{"compound": "ilmenite-type magnesium metagermanate", "system": "-1% uniaxial strain along [0001]", "measured": "unstrained MgGeO3 (Pbca): static permittivity = 6.8 (polycrystal, microwave dielectric measurement)", "method": "DFT-PBEsol", "static permittivity": 10.8}
{"compound": "zincblende magnesium selenide", "space_group": "F4̄3m", "system": "+2.4% biaxial strain in the (111) plane", "method": "DFT (r2SCAN)", "static permittivity": 6.9}
{"compound": "Ba₃SiS₅", "space_group": "I4/mcm", "method": "DFT (r2SCAN)", "static permittivity": 15.4}
{"compound": "HfZrSiGeO₈", "space_group": "I4̄m2", "method": "r2SCAN+D3(BJ)-ATM", "static permittivity": 13.2}
{"compound": "TlInCd₂F₄Cl₂", "space_group": "I4mm", "system": "at 1 GPa", "method": "DFT-PBEsol", "static permittivity": 20.2}
{"compound": "SrIBr", "space_group": "Pnma", "method": "DFT-PBEsol", "static permittivity": 11.0}
{"compound": "NaCd₂ScSe₃S", "space_group": "Cm", "method": "DFT (r2SCAN)", "static permittivity": 8.6}
{"compound": "K2NaLiSSe", "space_group": "Pmm2", "system": "-1% biaxial strain in the (100) plane", "method": "r2SCAN+D3(BJ)", "static permittivity": 8.3}